Computed values

rev-vdW-DF2 predicts that Al₆Te₂Se₃S (P3m1) (+2% biaxial strain parallel to (0001)) has an average volume per atom of 27.2 Å3/atom.

SevenNet-0 (machine-learned potential) gives Y4Ru2NiGa (R-3m) an average volume per atom of 20.4 Å3/atom.

r2SCAN meta-GGA predicts that Nb7Co6 (R-3m) (at 12 GPa) has an average volume per atom of 13.4 Å3/atom.

vdW-DF-C09 gives Ni3In2Te2 (C2/m) (+0.5% biaxial strain in the (100) plane) an average volume per atom of 19.4 Å3/atom.

DFT (PBEsol) gives Y2SnTe4 (Cm) (at 1.5 GPa) an average volume per atom of 31.9 Å3/atom.

OFR2 gives Y₄AgZn (P4/mmm) an average volume per atom of 26.1 Å3/atom.

r2SCAN meta-GGA gives Hf3FeRh2 (P4/mmm) (remark: doubtful) an average volume per atom of 16.9 Å3/atom.

HSE06 hybrid DFT predicts that CsIBr (Cm) (Cm order with 25% unlike pairs) has an average volume per atom of 54.4 Å3/atom.

r2SCAN meta-GGA predicts that Cr (Im3̄m) (-0.5% biaxial strain parallel to (001)) has an average volume per atom of 11.1 Å3/atom. Experimentally, unstrained Cr (Im-3m) has a volume of 11.99 Å³/atom (diffraction).

GFN1-xTB (tight binding) gives orthorhombic Bi₂Se₃ (Pnma) (remark: doubtful: it relaxed to a cell whose proportions differ from the given one's by over 8%) an average volume per atom of 25.2 Å3/atom. In the lab, it shows a volume of 28.11 Å³/atom (diffraction).

TM gives Tl₅Sn₃ (P4/mmm) an average volume per atom of 27.7 Å3/atom.

EAM (force field) predicts that Ta₃Co₅ (Cmmm) (uniaxial strain ε = -2.4% along [010]) (remark: doubtful: it relaxed to a cell whose proportions differ from the given one's by over 8%) has an average volume per atom of 13.0 Å3/atom.

DFT (PBEsol) gives corundum-type Mg₄Ta₂O₉ (P3̄c1) (P3̄c1 ordered phase, 50% dissimilar pairs) an average volume per atom of 10.8 Å3/atom. Experimentally, Mg4Ta2O9 (P-3c1) has a volume of 10.82 Å³/atom (diffraction).

DFT (PBEsol) predicts that GeSe (P6₃/mmc) has an average volume per atom of 21.6 Å3/atom. Experiment gives GeSe (Pnma) a volume of 22.57 Å³/atom (diffraction).

SevenNet-l3i5 (machine-learned potential) predicts that ordered W₀.₆Mo₀.₄ (Fmmm) (uniaxial strain ε = +0.75% along [001]) has an average volume per atom of 16.1 Å3/atom.

HSE06 hybrid DFT gives ordered Cs₀.₅Rb₀.₅HCl₂ (I422) an average volume per atom of 29.4 Å3/atom.

r²SCAN+rVV10 predicts that GeSc₂Te₄ (R3m) has an average volume per atom of 29.4 Å3/atom.

DFT (PBEsol) predicts that ordered MgPt₂Al₀.₅Ga₁.₅ (Pmm2) has an average volume per atom of 16.6 Å3/atom.

SevenNet-0 (machine-learned potential) predicts that MnFe₃ (Pmmn) has an average volume per atom of 10.8 Å3/atom.

r²SCAN+D3(BJ) predicts that Re₃S₂Se₂Te₂ (P3m1) has an average volume per atom of 21.7 Å3/atom.

r²SCAN+D3(BJ) predicts that ordered Hf₀.₇₅Zr₀.₂₅S₁.₂₅Te₀.₇₅ (P3m1) (+0.8% biaxial strain parallel to (0001)) has an average volume per atom of 25.6 Å3/atom.

r2SCAN meta-GGA predicts that Cd2HgTe3 (I4/mmm) has an average volume per atom of 28.3 Å3/atom.

r²SCAN+SOC predicts that PbNbS3 (Pm-3m) has an average volume per atom of 22.6 Å3/atom.

r2SCAN meta-GGA gives tetragonal Pb₃O₄ (-1% biaxial strain parallel to (100)) an average volume per atom of 18.7 Å3/atom. As measured, unstrained Pb3O4 (P42/mbc) has a volume of 18.20 Å³/atom (293 K, diffraction).

CHGNet 0.3.0 (machine-learned potential) predicts that wurtzite-stannite MgCu₂SiSe₄ (uniaxial strain ε = +1% along [010]) has an average volume per atom of 22.6 Å3/atom. Experimentally, unstrained MgCu2SiSe4 (Pmn21) has a volume of 21.98 Å³/atom (293 K, diffraction).

r2SCAN meta-GGA gives Zr₆Cr (R3̄) an average volume per atom of 21.5 Å3/atom.

DFT-LDA gives GeS (F-43m) an average volume per atom of 25.9 Å3/atom. As measured, GeS (Pnma) has a volume of 20.48 Å³/atom (diffraction).

HSE06 hybrid DFT predicts that CuNb₁₃O₃₃ (C2/m) (+3% biaxial strain parallel to (100)) has an average volume per atom of 14.6 Å3/atom. When unstrained CuNb13O33 (C2/m) is measured, the volume is 14.04 Å³/atom (294 K, diffraction).

optPBE-vdW predicts that PbSn₂Se₃ (Immm) has an average volume per atom of 29.1 Å3/atom.

DFT (PBEsol) gives Sr₂Cu₃O₅ (Cmmm) (uniaxial strain ε = -1.6% along [100]) an average volume per atom of 12.9 Å3/atom.

DFT (PBEsol) gives Ga6NP4As (P3m1) (at 2.5 GPa) an average volume per atom of 18.5 Å3/atom.

r2SCAN meta-GGA predicts that BaMg₂Si₂O₇ (C2/c) (uniaxial strain ε = -2% along [100]) has an average volume per atom of 13.0 Å3/atom. When unstrained BaMg2Si2O7 (C2/c) is measured, the volume is 13.19 Å³/atom (diffraction).